DFT results

DFT (PBEsol) gives potassium tantalate (KTaO3) in No. 99 a V/N of 12.7 A^3/atom. When KTaO3 (Pm-3m) is measured, the volume is 12.69 Å³/atom (298 K, diffraction).
SOGGA predicts that SrLiBiTe3 in No. 11 has a V/N of 31.3 A^3/atom.
PET-MAD-S 1.6 (machine-learned potential) gives In4GaP2As3 in C2 a V/N of 26.1 A^3/atom.
r2SCAN meta-GGA predicts that Zn3PbSe4 in Pm-3m has a V/N of 21.6 A^3/atom.
PET-OMAD-S (machine-learned potential) predicts that ScHfIr2 in No. 139 has a V/N of 16.7 A^3/atom.
r2SCAN meta-GGA gives Sc4CNSeS in No. 10 a V/N of 15.4 A^3/atom.
r2SCAN+rVV10 predicts that WCrB in No. 62 has a V/N of 10.6 A^3/atom.
PET-OMAD-S (machine-learned potential) predicts that Hf4ZrC2N3 in No. 12 has a V/N of 11.8 A^3/atom.
PET-OMat-S (machine-learned potential) gives Au4InPbSb2 in No. 69 a V/N of 24.6 A^3/atom.
rev-vdW-DF2 predicts that InGaAl2S4Se2 in No. 8 has a V/N of 22.4 A^3/atom.
DFT-LDA predicts that RbNbCl6 in R-3 has a V/N of 24.6 A^3/atom.
optB88-vdW gives Hf3Ti2NbCoSb2 in Amm2 a V/N of 19.3 A^3/atom.
DFT (PBEsol) predicts that VMoSi in No. 189 has a V/N of 13.5 A^3/atom.
DFT (PBEsol) gives Ag8Sn in I4/mmm a V/N of 17.3 A^3/atom.
DFT (PBEsol) gives CaMgCu4Si2Se6Te2 in Cm a V/N of 23.2 A^3/atom.
r2SCAN meta-GGA predicts that In6P4SbAs in C222 has a V/N of 27.6 A^3/atom.